indium gallium aluminum phosphide (InGaAl4P6) (P3m1), biaxially strained by -3% in the (0001) plane by SevenNet-l3i5+D3(BJ) (machine-learned potential) → cell volume per atom 20.0 Å^3/atom
InGa3P2Sb2 (Amm2) by LDA → cell volume per atom 24.9 Å^3/atom
Ba2PdCuP2 (Amm2) by PET-OMat-S (machine-learned potential) → cell volume per atom 24.3 Å^3/atom
ScZrRuIr (F-43m) by MACE-MPA-0 (machine-learned potential) → cell volume per atom 17.3 Å^3/atom
Al4CoNi intermetallic (P2/m) by EAM (force field) → cell volume per atom 15.3 Å^3/atom
tantalum molybdenum carbide (Ta4MoC4) (I4/m) by r2SCAN+rVV10 → cell volume per atom 11.8 Å^3/atom
Sc3Ni2Hg intermetallic (P4/mmm) by SevenNet-l3i5 (machine-learned potential) → cell volume per atom 18.0 Å^3/atom
silver indium antimonide (AgInSb) (Fmmm) by MACE-MPA-0 (machine-learned potential) → cell volume per atom 24.4 Å^3/atom
Mg4S2SeTe (I-42m) by vdW-DF3-opt2 → cell volume per atom 26.1 Å^3/atom
Mg6AuZn (I4/mmm) by BLYP → cell volume per atom 21.3 Å^3/atom
BeCu2SiS4 (I-42m), biaxially strained by +1% in the (100) plane by PET-MAD-S 1.6 (machine-learned potential) → cell volume per atom 16.7 Å^3/atom
In5As4Sb (R3m), +0.75% axial strain in the [11-20] direction by r²SCAN → cell volume per atom 29.9 Å^3/atom
Ni5Au intermetallic (P4/mmm) by EAM (force field) → cell volume per atom 12.0 Å^3/atom
elpasolite-type Cs2AgInF6 by MACE-MPA-0 (machine-learned potential) → cell volume per atom 19.8 Å^3/atom
beta-cristobalite AlPO4 (F-43m) by PET-OMAD-S (machine-learned potential) → cell volume per atom 17.8 Å^3/atom; vs experiment: AlPO4 (P3121): volume 12.89 Å³/atom (diffraction)
Sr2CdSn3 intermetallic (Cm) by GGA-PBEsol → cell volume per atom 29.1 Å^3/atom
Zr2Te4SeS (Pm) by rVV10 → cell volume per atom 27.5 Å^3/atom
PdTeSe (P3m1) by WC → cell volume per atom 21.4 Å^3/atom
Pt8Cu2ZnHg intermetallic (I4/mmm) by GGA-PBEsol → cell volume per atom 14.6 Å^3/atom
cesium scandium oxide (CsScO2) (R-3m) by r²SCAN → cell volume per atom 16.3 Å^3/atom
In5AlP4As2 (P3m1), biaxially strained by +0.8% in the (0001) plane by HSE → cell volume per atom 26.0 Å^3/atom
Y2PtSi (Amm2) by GGA-PBEsol → cell volume per atom 21.6 Å^3/atom
InGaAl4P2As4 (Cm), biaxially strained by +1% in the (100) plane by GGA-PBEsol → cell volume per atom 23.1 Å^3/atom
zirconium aluminum carbide (ZrAlC2) (P4/mmm) by GGA-PBEsol → cell volume per atom 11.5 Å^3/atom